Ca2ZnNSb (P21/m) (+0.5% biaxial strain in the (100) plane) was studied in hybrid DFT (HSE06), where its theoretical minimum direct band gap equals 1.477 eV, its strain energy equals 0.662 meV atom⁻¹ and its average of the two in-plane principal stresses (tension taken as positive) equals 0.534 GPa.
Within hybrid DFT (HSE06), CaCdHP (P6_3mc) is found to have a theoretical minimum direct band gap of 2.421 eV.
Within hybrid DFT (HSE06), ZnHgSSe (P3m1) is found to have a theoretical minimum direct band gap of 1.227 eV and a directionally averaged hole effective mass (harmonic mean) of 0.273 mₑ.
Within rev-vdW-DF2, C26H16O2 (P21/c) (+3% biaxial strain in the (010) plane, other dimensions held) is found to have a theoretical minimum direct band gap of 1.920 eV.
C9H5N (P-1) was studied in rVV10, where its theoretical minimum direct band gap equals 2.851 eV.
Bi4LaO9Sc (Cm) (lattice parameters set to LaY4ScO9 values) was studied in hybrid DFT (HSE06), where its theoretical minimum direct band gap equals 2.873 eV.
CrO12W3 (Cm) ((001) biaxial strain, ε = +3%) was studied in hybrid DFT (HSE06), where its theoretical minimum direct band gap equals 2.714 eV.
Within hybrid DFT (HSE06), Pb3Se2Te3Zn2 (Immm) is found to have a theoretical minimum direct band gap of 1.134 eV.
Within WC, Hf2O8SiTi (Cmm2) ((001) biaxial strain, ε∥ = -3%, ε⊥ = 0) is found to have a theoretical minimum direct band gap of 2.259 eV.
coesite (silicon dioxide) (C2/c) (-0.8% uniaxial strain parallel to [001]) was studied in DD-RSH-CAM (remark: doubtful: a label or description may not fit the structure that was computed), where its theoretical minimum direct band gap equals 10.62 eV. Experimentally, unstrained SiO2 (P42/mnm) has an optical gap of 8.75 eV (single crystal, 290 K, optical absorption threshold).
Bi4Pt4Ti3 (I-42m) ((100) biaxial strain, ε = +2%) was studied in evGW0@r²SCAN, where its theoretical minimum direct band gap equals 1.083 eV.
Within r²SCAN+D3(BJ), C8H7SbSe2 (P2_1) is found to have a theoretical minimum direct band gap of 0.529 eV.
Within DFT (LDA), BaGeS4Sr (P2_1/m) (-2.4% uniaxial strain parallel to [100]) is found to have a theoretical minimum direct band gap of 2.513 eV.
Cd2Mg3S3Se2 (Imm2) ((010) biaxial strain, ε = -0.8%) was studied in mBJ, where its theoretical minimum direct band gap equals 3.092 eV.
BaKLaS3 (Cmcm) was studied in hybrid DFT (HSE06) (remark: doubtful: the cell's symmetry or starting geometry may have kept it from a lower structure), where its theoretical minimum direct band gap equals 2.944 eV.
Na3SSe3V (R3m) (lattice parameters set to Ag3VSSe3 values) was studied in MS2, where its theoretical minimum direct band gap equals 2.106 eV.
Within DFT-PBEsol, LiO8P3 (C2/m) (lattice parameters set to LiAs3O8 values) is found to have a theoretical minimum direct band gap of 2.646 eV.
CuIn2LiS2Se2 (C2) was studied in hybrid DFT (HSE06), where its theoretical minimum direct band gap equals 1.825 eV and its directionally averaged hole effective mass (harmonic mean) equals 0.449 mₑ.
Within hybrid DFT (HSE06), Cl3KZn (Pm-3m) is found to have a theoretical minimum direct band gap of 3.509 eV, a GH of 18.88 GPa, an isotropic Young's modulus in the Voigt–Reuss–Hill (VRH) scheme of 48.77 GPa, a single-crystal elastic constant C11 of 61.79 GPa, a single-crystal elastic constant C12 of 27.54 GPa and a single-crystal elastic constant C44 of 20.16 GPa.
delafossite CuScO2 (R-3m) was studied in hybrid DFT (HSE06), where its theoretical minimum direct band gap equals 3.684 eV. In experiments on it, the optical gap is 3.88 eV (3-layer polytype, powder, UV-vis absorption spectra).
BeMgO2 (I-42d) was studied in hybrid DFT (HSE06), where its theoretical minimum direct band gap equals 6.530 eV.
YTaN2O (Fmmm) (on the lattice of LaTaN2O) was studied in DFT-PBEsol, where its theoretical minimum direct band gap equals 1.108 eV. Experimentally, unstrained YTaN2O (alloy, Pnma) has a band gap of 2.1 eV (diffuse reflectance).
BaCO3 (barium carbonate) (R32) was studied in vdW-DF-cx, where its theoretical minimum direct band gap equals 4.487 eV.
Within evGW0@r²SCAN, Ag2AlGaS4 (I-42m) is found to have a theoretical minimum direct band gap of 2.488 eV.